β-Zr₂N₂S, ε_[11̄00] = +1.5%, uniaxial; r2SCAN; electron effective mass m*: 0.44 m_0
Al₃NPAs (space group P3m1), biaxial ε∥ = -1%, (0001) plane; PBE; strain energy: 1.965 meV per atom; mean biaxial stress (tension positive): -1.671 GPa
VWS₄ (space group P6̄m2); PBE; computed energy gap: 0.00 eV
Ti₅Si₃ (space group P6₃/mcm); optB86b-vdW (remark: doubtful: the average over energy may be far from the value at the Fermi level itself, and can even change the other way); D(E) averaged from about 0.4 eV below to about 0.4 eV above EF: 0.695 states/eV per atom
Pb3SnTi2O9 (space group Cm); r2SCAN; average volume per atom: 13.0 A^3/atom
YAl₃N₄ (space group Pm3̄m), in the ScAl₃N₄ lattice; HSEsol; computed energy gap: 2.88 eV
YHF (space group F4̄3m), 12 GPa; PBEsol; average volume per atom: 11.5 A^3/atom
TiV₃O₈ (space group P2/m), biaxial ε∥ = +1%, (001) plane; SevenNet-0 (machine-learned potential); strain energy: 1.427 meV per atom; mean biaxial stress (tension positive): 2.220 GPa
CoMn (space group Pm3̄m); MEAM (force field); G_VRH: 32.47 GPa; Hill-averaged Young's modulus: 91.78 GPa; elastic stiffness c11: 181.3 GPa; elastic stiffness c12: 174.6 GPa; elastic stiffness c44: 92.63 GPa; Poisson's ratio (Voigt–Reuss–Hill average): 0.413
TaNbCN (space group Pm), -1% biaxial strain in the (001) plane; PW91; average volume per atom: 11.1 A^3/atom
ordered Sn₀.₀₆₂₅Ge₀.₁₈₇₅Si₀.₇₅ (space group R3m), biaxial ε∥ = +0.75%, (0001) plane; r2SCAN; strain energy: 1.486 meV per atom; mean biaxial stress (tension positive): 1.528 GPa
Ga2S3 (space group R-3c); PBE; average volume per atom: 18.8 A^3/atom; vs measured: Ga2S3 (Cc): volume 21.34 Å³/atom (294 K, diffraction)
Pb2FeNbO6 (space group Fm-3m), no spin; PBE (remark: doubtful); D(E) averaged from about 0.4 eV below to about 0.4 eV above EF: 0.431 states/eV per atom
BaHfH₆ (space group R3̄m); optB88-vdW; D(E) averaged from about 0.2 eV below to about 0.2 eV above EF: 0.079 states/eV per atom
AlVS4 (space group Cmmm); PBE+rVV10L (remark: doubtful); D(E) averaged from about 0.2 eV below to about 0.2 eV above EF: 0.363 states/eV per atom
ordered In₀.₅Al₀.₅N (space group P4̄m2); r2SCAN; computed energy gap: 1.57 eV; vs measured: In0.5Al0.5N (alloy, wurtzite, P63mc): optical gap 2.56 eV (film, sputtered on sapphire, degenerate n-type 10^20-10^21 cm-3, Burstein-Moss shifted)
ordered Ta₀.₅Nb₀.₅N (space group P3m1); r2SCAN; a: 3.157 Å; length of lattice vector c: 6.045 Å; density: 9.604 g/cm3; average nearest-neighbor distance: 1.972 Å
rock-salt LiCl (space group Fm3̄m); PBE; ΔEf: -1.84 eV atom⁻¹; vs measured: formation enthalpy -405.4 kJ/mol (298 K)
RbLuAsI (space group R3m), 1 GPa; PBEsol; wavenumber of the lowest-lying optical phonon at the Brillouin zone centre (negative if imaginary): 62.73 cm⁻¹; mean electronic dielectric constant ε∞: 6.497; zero-frequency electronic refractive index (directional average): 2.549
MoVS₄ (space group P6̄m2); PBE+D3(BJ); density: 4.522 g/cm3; average nearest-neighbor distance: 2.369 Å; a: 3.143 Å; length of lattice vector c: 11.81 Å; average of the 6 shortest interatomic distances from the Mo site: 2.396 Å
Ga₄TeSe₂S (space group P3m1); PBE+D3(BJ); wavenumber of the lowest-lying optical phonon at the Brillouin zone centre (negative if imaginary): 20.24 cm⁻¹
RbAgO (space group I4/mmm); SevenNet-0 (machine-learned potential); ΔEf: -0.80 eV atom⁻¹
MgCr2O4 (space group I41/amd), +2% biaxial strain in the (001) plane; PET-OMat-S (machine-learned potential) (remark: doubtful); strain energy: 6.146 meV per atom; mean biaxial stress (tension positive): 4.138 GPa
CdZnTeSe (space group R3m), sheared by +2.4% between the [11̄00] and [0001] axes; Stillinger-Weber (force field); strain energy: 1.279 meV per atom; shear stress component: 0.604 GPa